* rock salt barium oxide, +0.8% uniaxial deformation along [001]: DFT (PBEsol) (remark: without LO-TO splitting) top zone-centre optical mode 88 cm^-1 [measured: unstrained BaO (Fm-3m): highest zone-centre phonon 146 cm⁻¹ (infrared TO mode)]
* monoclinic Ga2MoTi2 (space group C2/m, No. 12): PET-MAD-S 1.6 (machine-learned potential) (remark: without LO-TO splitting) top zone-centre optical mode 279 cm^-1
* monoclinic Al3GaP3Sb (space group Cm, No. 8): DFT (PBEsol) (remark: without LO-TO splitting) top zone-centre optical mode 420 cm^-1
* rhombohedral AlGa3PSb3 (space group R3m, No. 160): DFT (PBEsol) (remark: without LO-TO splitting) top zone-centre optical mode 415 cm^-1
* Cd2ZnSeTe2 (space group I-4m2): DFT (PBEsol) (remark: without LO-TO splitting) top zone-centre optical mode 186 cm^-1
* orthorhombic AsCdSbSr2 (space group Cmc21, No. 36), +0.5% isotropic strain within the (010) plane: DFT (PBEsol) (remark: without LO-TO splitting) top zone-centre optical mode 166 cm^-1
* cubic Ba3OZn (space group Pm-3m, No. 221): MACE-MPA-0 (machine-learned potential) (remark: without LO-TO splitting) top zone-centre optical mode 126 cm^-1
* monoclinic Ge2Si2Sn (space group Cm, No. 8), under 0.5 GPa: DFT (PBEsol) (remark: without LO-TO splitting) top zone-centre optical mode 398 cm^-1